Within HSE, AlMg3P3 (P2_1/c) is found to have a calculated direct gap E_g^dir of 2.42 eV.
AlBe2CN (P6_3/mmc) was studied in r²SCAN, where its calculated band-gap energy equals 2.53 eV.
BaPtZn (Pnma) was studied in r²SCAN+rVV10, where its E_f equals -0.67 eV per atom.
UTeO6 (R-3) was studied in HSE, where its calculated band-gap energy equals 3.12 eV.
InAu2Th (110) (Fm-3m) was studied in GGA-PBE, where its WF equals 3.99 eV.
Within VASP (PBEsol), unrelaxed, CuZn alloyed with 3.2% Be occupying Zn sites is found to have an APB energy on the glide plane of 129 mJ/m², a cross-slip plane antiphase boundary energy of 137 mJ/m² and a lattice parameter change on solute addition of -0.369 %.
Within r²SCAN, Mg4Y4H (P4/mmm) is found to have a D_calc of 3.45 g/cm3, a cohesion energy of 3.02 eV per atom and an electronic density of states at the Fermi level N(E_F) of 0.659 per eV per atom.
Within ΔSCF r²SCAN, the negative NV centre in a diamond crystal under (−0.5, −0.5, 0) percent strain is found to have a zero-phonon line of 1.920 eV.
Sr2GaSbO6 (Fm-3m) was studied in DFT-LDA, where its E_f equals -2.57 eV per atom.
Within r²SCAN+rVV10, Cu4SrBaSe4 (Pmn2_1) is found to have a D_calc of 6.38 g/cm3, a formation energy with respect to competing phases of 19 meV/atom and a cohesion energy of 4.19 eV per atom.
ZrH2P2O6 (P-3m1) was studied in a hybrid's calculation of manganese's light (HSE06 ΔSCF on r²SCAN+U's structure, scaled to measurement), where its E(²E) of Mn⁴⁺ equals 1.74 eV.
Within r²SCAN, ZnMg2O3 (Immm) is found to have a G of 110 GPa and an elastic modulus of 274 GPa.